Simulation summary

At the r2SCAN meta-GGA level, RbBeCl3 [Cmc21] (uniaxially strained by +0.8% along [001]) shows a length of lattice vector a of 6.911 angstrom, a lattice parameter c of 5.805 angstrom, a calculated density of 2.457 g/cm3, a mean distance to the closest neighbouring atom of 2.276 angstrom, a shortest Rb–neighbor distance in the first coordination shell of 3.368 angstrom and a distance from Rb to its farthest first-shell neighbor of 3.874 angstrom. At the r2SCAN+rVV10 level, HgSiTe [P3m1] shows a length of lattice vector a of 3.994 angstrom, a calculated density of 7.891 g/cm3, a mean distance to the closest neighbouring atom of 2.780 angstrom and an average bond length from Si to its 6 closest atoms of 2.791 angstrom. According to r2SCAN meta-GGA, Cd2GeSiSb4 [I-4] (under 3 GPa) has a length of lattice vector a of 6.265 angstrom, a lattice parameter c of 11.95 angstrom, a calculated density of 5.752 g/cm3, a mean distance to the closest neighbouring atom of 2.615 angstrom and an avg. NN distance at the Sb site (4 neighbors) of 2.675 angstrom. According to r2SCAN meta-GGA, beta-gallium sesquiselenide has a length of lattice vector a of 6.722 angstrom, a cell length b of 11.81 angstrom, a lattice parameter c of 6.693 angstrom, a calculated density of 4.964 g/cm3, a mean distance to the closest neighbouring atom of 2.385 angstrom and a ∠(a, c) of the conventional cell of 108.6 °. Experimentally, Ga2Se3 (Cc) has a = 6.661, b = 11.652, c = 6.649 Å (X-ray powder diffraction, on the paper's own axes). At the r2SCAN meta-GGA level, Hg3ZnTe4 [R3m] shows a length of lattice vector a of 4.564 angstrom, a lattice parameter c of 44.86 angstrom, a calculated density of 7.249 g/cm3 and a mean distance to the closest neighbouring atom of 2.770 angstrom. According to r2SCAN meta-GGA, TaNi [P4/nmm] has a length of lattice vector a of 3.139 angstrom, a lattice parameter c of 5.785 angstrom, a calculated density of 13.96 g/cm3 and a mean distance to the closest neighbouring atom of 2.571 angstrom. At the r2SCAN meta-GGA level, YZrCu2Ga2 [P-6m2] shows a length of lattice vector a of 4.225 angstrom, a lattice parameter c of 6.953 angstrom, a calculated density of 6.900 g/cm3 and a mean distance to the closest neighbouring atom of 2.612 angstrom. At the r2SCAN meta-GGA level, MoPt3 [P63/mmc] shows a length of lattice vector a of 5.526 angstrom, a lattice parameter c of 4.613 angstrom, a calculated density of 18.55 g/cm3, a mean distance to the closest neighbouring atom of 2.707 angstrom and an average bond length from Mo to its 12 closest atoms of 2.772 angstrom.